With HSE, we obtain for orthorhombic Sn2GeC5 in Imm2, No. 44 an average DOS within approximately ±0.4 eV of the Fermi level of 0.177 states/eV per atom.
With PBEsol+SOC, we obtain for Rh2Ag in P-3m1 (on the lattice of Rh2Pd) an average DOS within approximately ±0.2 eV of the Fermi level of 1.105 states/eV per atom.
Calculations on trigonal U2SbN2 in P-3m1, No. 164 with OFR2 yield an atomic volume of 18.4 Å3/atom. Experiment gives U2SbN2 (I4/mmm) a volume of 18.67 Å³/atom (diffraction).
With PET-OMAD-S (machine-learned potential), we obtain for monoclinic WTiSn2S8 in C2/m, No. 12 a K_0 of 35 GPa.